{"compound": "Sc5IrPt2", "space_group": "Pbam", "method": "r2SCAN", "wavelength (dip in reflectance) [nm]": 440, "reflectance (dip in reflectance) [%]": 40}
{"compound": "SrPS4", "space_group": "P-1", "method": "r²SCAN+rVV10", "elastic constant (C11) [GPa]": 37.0, "elastic constant (C12) [GPa]": 18.0, "elastic constant (C13) [GPa]": 20.5, "elastic constant (C22) [GPa]": 45.0, "elastic constant (C23) [GPa]": 16.5, "elastic constant (C33) [GPa]": 53.6}
{"compound": "BaV10S16", "space_group": "P-1", "method": "r2SCAN", "resistivity times mean free path along worst axis [×10⁻¹⁶ Ω m²]": 826, "spin polarisation of current [%]": -32}
{"compound": "ordered Zr0.5Ti0.5Ni2", "space_group": "F-43m", "method": "r2SCAN", "field gradient Vzz (Zr) [×10²¹ V/m²]": 0.00, "field gradient Vzz (Ti) [×10²¹ V/m²]": 0.00, "field gradient Vzz (Ni) [×10²¹ V/m²]": -2.28, "field gradient's asymmetry (Ni)": 0.00, "quadrupole coupling size (Ni) [MHz]": 8.92, "highest NQR line (Ni) [MHz]": 4.46}
{"compound": "bismuth rhodium oxide (BiRhO3)", "space_group": "C2/m", "method": "HSE06", "theoretical least direct gap [eV]": 2.28, "theoretical band gap with spin-orbit coupling [eV]": 1.54, "theoretical least direct gap with spin-orbit coupling [eV]": 2.24, "lab value": "BiRhO3 (Pnma): band gap = 1.3 eV (powder, diffuse reflectance)"}
{"compound": "rubidium niobium bromide (Rb3Nb2Br9)", "space_group": "P63/mmc", "method": "HSE06", "theoretical band gap [eV]": 1.2}
{"compound": "cesium mercury sulfide (Cs2HgS2)", "space_group": "Pbam", "method": "r²SCAN+rVV10", "electron density of states mass [m_e]": 0.82, "effective density of conduction states at 300 K [per cm³]": 1.9e+19, "distance to the next conduction band [eV]": 0.00, "hole mass [m_e]": 4.2, "hole density of states mass [m_e]": 7.1, "effective density of valence states at 300 K [per cm³]": 4.8e+20}
{"compound": "Ba3Rh(CN)3", "space_group": "P63/m", "method": "r2SCAN", "energy above hull [meV/atom]": 0.0, "cohesive energy [eV/atom]": 5.62, "density [g/cm³]": 4.55}
{"compound": "LuGeO3Cl", "space_group": "C2/m", "method": "r2SCAN", "field gradient Vzz (Lu) [×10²¹ V/m²]": -25.9, "field gradient's asymmetry (Lu)": 0.55, "quadrupole coupling size (Lu) [MHz]": 2184, "highest NQR line (Lu) [MHz]": 453, "field gradient Vzz (Ge) [×10²¹ V/m²]": 8.20, "field gradient's asymmetry (Ge)": 0.91}
{"compound": "FeBrCl2", "space_group": "Imma", "method": "r²SCAN+U+rVV10", "largest spin moment within a sphere [μB]": 3.91}
{"compound": "Sr2BeGe2O7", "space_group": "P-421m", "method": "r2SCAN", "gap slope with pressure [meV/GPa]": 43.8, "theoretical gap slope with log volume [eV]": -4.42, "hydrostatic bulk modulus [GPa]": 101}
{"compound": "yttrium manganese oxide (Y3MnO7)", "space_group": "C2221", "method": "r²SCAN+U", "mean Bader charge (Y) [e]": 2.24, "mean Bader charge (Mn) [e]": 2.03, "mean Bader charge (O) [e]": -1.25}
{"compound": "silver cobalt fluoride (Ag6CoF12)", "space_group": "P-1", "method": "r²SCAN+U", "log moment slope with log volume": 0.10, "hydrostatic bulk modulus [GPa]": 65.1}
{"compound": "AgAu2Zn", "space_group": "Imm2", "method": "r2SCAN", "states at the Fermi level [per eV per atom]": 0.28}
{"compound": "CH3OSCl", "space_group": "P21/c", "method": "r²SCAN+rVV10", "electron density of states mass [m_e]": 1.4, "effective density of conduction states at 300 K [per cm³]": 4.3e+19, "distance to the next conduction band [eV]": 0.07, "hole mass [m_e]": 1.8, "hole density of states mass [m_e]": 2.1, "effective density of valence states at 300 K [per cm³]": 7.5e+19}
{"compound": "Hf4AlC2Sb", "space_group": "P-6m2", "method": "r2SCAN", "absorption of a small sphere in water (400 to 700 nm) [μm²/μm³]": 19, "absorption of a small sphere in water (700 to 1350 nm) [μm²/μm³]": 5.4}
{"compound": "intermetallic HfMn2", "space_group": "R-3m", "method": "r2SCAN", "states at the Fermi level [per eV per atom]": 0.63}
{"compound": "rubidium manganese indium bromide (Rb3MnIn3Br8)", "space_group": "R-3m", "method": "r²SCAN+U+rVV10", "mean Bader basin volume (Rb) [Å³]": 28.7, "mean Bader basin volume (Mn) [Å³]": 12.8, "mean Bader basin volume (In) [Å³]": 32.7, "mean Bader basin volume (Br) [Å³]": 40.7}
{"compound": "K2CaZn2O4", "space_group": "C2/m", "method": "r2SCAN", "electron mass (along b) [m_e]": 0.36, "electron mass (at 7° from a) [m_e]": 0.37, "electron mass (at 7° from the normal to the ab plane) [m_e]": 0.47}
{"compound": "calcium zirconium molybdenum oxide (Ca2ZrMoO6)", "space_group": "P21/c", "method": "r²SCAN+U", "volume [Å³ per atom]": 12}
{"compound": "Ca2La2MgTi3O12", "space_group": "P21/c", "method": "r²SCAN shifted to the HSE06 gap", "onset of direct absorption at 1 per μm [eV]": 3.99, "theoretical onset above band gap [eV]": 0.48, "onset of direct absorption at 10 per μm [eV]": 4.35, "direct absorption at 589 nm [per μm]": 0.00, "efficiency of an ideal solar cell 0.5 μm thick by direct absorption [%]": 0.1}
{"compound": "titanium chromium aluminum carbide (Ti2Cr4Al3C3)", "space_group": "C2/c", "method": "r2SCAN", "electrons per atom (filled shells, C 2p)": 3.2, "band centre from the Fermi level (filled shells, C 2p) [eV]": -4.55}
{"compound": "C5H6BiCl4N", "space_group": "Cc", "method": "r²SCAN+rVV10", "electron density of states mass [m_e]": 12, "effective density of conduction states at 300 K [per cm³]": 9.9e+20, "distance to the next conduction band [eV]": 0.00, "hole mass [m_e]": 1.5, "hole density of states mass [m_e]": 2.2, "effective density of valence states at 300 K [per cm³]": 8e+19}
{"compound": "Mg2Pd4AuTe", "space_group": "R-3m", "method": "r2SCAN", "remark": "elastically unstable", "elastic constant (C11) [GPa]": 171, "elastic constant (C12) [GPa]": 108, "elastic constant (C13) [GPa]": 87.8, "elastic constant (C33) [GPa]": 184, "elastic constant (C44) [GPa]": 13.0, "elastic constant (C14) [GPa]": -23.9}